Calculated properties

With rVV10, we obtain for C18H12ClN3O3 (No. 2) (at 2 gigapascals) a lattice constant a of 5.429 Å, a lattice constant b of 7.042 Å, a lattice constant c of 17.76 Å, a density of 1.771 g/cm³, a mean distance to the nearest neighbour of 1.204 Å and a shortest distance from Cl to its first shell of neighbours of 1.760 Å. Experimentally, C18H12ClN3O3 (P-1) has a = 5.882, b = 7.542, c = 18.054 Å (single crystal, 293 K, single-crystal X-ray diffraction, on the paper's own axes).
With DFT-HSE06, we obtain for Ag8Ge (I4/mmm) a volume of 17.7 Å³ per atom.
Calculations on TaGeSb (P4/nmm) with PET-OMat-S (machine-learned potential) yield an elastic constant C44 of 78.19 GPa, a Poisson's ratio (Hill average) of 0.261, a longitudinal speed of sound in a polycrystal of 4.568 km/s, a transverse speed of sound in a polycrystal of 2.596 km/s and an elastic Debye temperature of 319.3 K.
Calculations on ZnNi6Mn (No. 187) with MACE-MPA-0 (machine-learned potential) yield a shear modulus (Hill average) of 65.21 GPa, a Young's modulus (Hill average) of 173.0 GPa, an elastic constant C11 of 264.1 GPa, an elastic constant C12 of 139.7 GPa, an elastic constant C13 of 95.58 GPa and an elastic constant C33 of 309.0 GPa.
With revTPSS, we obtain for SnGe3Si10 (R3m) (+2% biaxial strain in the (0001) plane) a density of states within about 0.4 eV of the Fermi level of 0.080 states/eV per atom.
Calculations on WLi2F6 (No. 149) with DFT-r2SCAN yield a volume of 10.8 Å³ per atom.
Calculations on Y2SiCrO8 (I-4) (at 2 GPa) with PET-MAD-S 1.6 (machine-learned potential) yield a volume of 11.2 Å³ per atom.
Calculations on PtSn2S3Se3 (No. 156) (-0.8% (0001) biaxial strain) with HSE06+D3 yield a strain normal to the (0001) plane of 0.899 %.
With PBEsol+DMFT, we obtain for Ir2Ni (Fmmm) a largest lasting moment of a d shell in the paramagnet of 0.123 μB, a largest instantaneous moment of a d shell of 1.058 μB and a mass enhancement of the quasiparticles of 1.183.
With SevenNet-0 (machine-learned potential), we obtain for Al2MnV (No. 123) a shear modulus (Hill average) of 36.94 GPa, a Young's modulus (Hill average) of 100.6 GPa, an elastic constant C11 of 186.1 GPa, an elastic constant C12 of 90.33 GPa, an elastic constant C13 of 105.9 GPa and an elastic constant C33 of 128.0 GPa.
With DFT-PBEsol, we obtain for AlB2-type CrB2 (No. 191) (-1.5% (0001) biaxial strain) (remark: without LO-TO splitting) a highest zone-center phonon of 1001 cm⁻¹.
Calculations on NS2 (No. 204) with HSE06+D3(BJ) yield a calculated band gap of 0.81 eV.